PtNi (P-6m2); DFT-PBEsol; average DOS within approximately ±0.2 eV of the Fermi level: 1.704 states/eV per atom; Fermi-surface average of v_F: 2.467 10⁵ m/s; DOS spin polarization near E_F: -75.72 %; highest spin magnetic moment among all atomic sites: 0.849 μB [experiment: Ni0.5Pt0.5 (alloy, Fm-3m): ordered moment = 0.28 μB (for Ni, magnetic diffuse neutron scattering)]